Simulation summary

crystal	space group	system	experiment	method	remark	result
Zn8Se7Te	R3m	-	-	DFT-PBEsol	-	direction-averaged hole mass m$_{h}$ (harmonic mean) 0.269 m0
hcp Ru	P63/mmc	at 7.5 GPa	Ru (hcp, P63/mmc) at ambient pressure: density = 12.37 g/cm³; Ru (hex, P63/mmc) at ambient pressure: a = 2.7 Å	DFT-PBEsol	-	cell parameter a 2.673 Å; lattice parameter c 4.216 Å; mass per unit volume 12.87 g/cc; nearest-neighbor distance averaged over all atoms 2.613 Å; d$_{min}$(Ru–first shell) 2.613 Å; longest center-to-vertex distance in the Ru coordination polyhedron 2.673 Å
zinc-blende SiGe	F-43m	-	-	WC	doubtful: it includes the strain energy of another functional's geometry	structural energy difference relative to the Pmm2 form 9.41 meV per atom
Mn$_{3}$Ni$_{3}$Sn$_{2}$	Amm2	(001) biaxial strain, ε = -1.2%	-	vdW-DF-C09	-	density of states within about 0.2 eV of the Fermi energy 0.871 states/eV per atom; spin polarization P close to the Fermi level -5.07 %; highest spin moment of any atom 2.169 μB
Ge2Sb2Te5	Cm	-	Ge2Sb2Te5 (alloy, P-3m1): optical gap = 0.5 eV (optical absorption edge)	LDA (VWN)	doubtful: the gap is so narrow that the bands may be crossed or inverted	theoretical minimum direct band gap 0.083 eV
RbO3Cl	R3m	-	-	GW (G₀W₀@PBE)	doubtful: the step to a band edge, which was taken from another method's bands, may not hold here	theoretical minimum direct band gap 8.640 eV
Cs2NaYCl6	Fm-3m	-	-	HSE06@PBE	-	theoretical minimum direct band gap 6.694 eV
Fe2ZnB2	Cmmm	-	-	MACE-MPA-0 (machine-learned potential)	without LO-TO splitting	ω$_{max}$(Γ) 872 1/cm
MnFe2Co	Pmmm	-	-	DFT-PBEsol	-	density of states within about 0.2 eV of the Fermi energy 0.972 states/eV per atom; ⟨v$_{F}$⟩ 2.517 10⁵ m/s; spin polarization P close to the Fermi level 53.01 %; highest spin moment of any atom 2.496 μB
In$_{2}$AlP$_{3}$	Cc	-	-	MACE-MPA-0+D3(BJ) (machine-learned potential)	-	heat of formation -0.3 eV atom⁻¹
Pb$_{2}$HfTiO$_{6}$	Fm$\bar{3}$m	(001) biaxial strain, ε = +1%	-	DFT-r2SCAN	doubtful	effective mass of electrons 0.90 m0
PbTiO$_{3}$	Amm2	-	-	PBE0	-	theoretical band gap 4.1 eV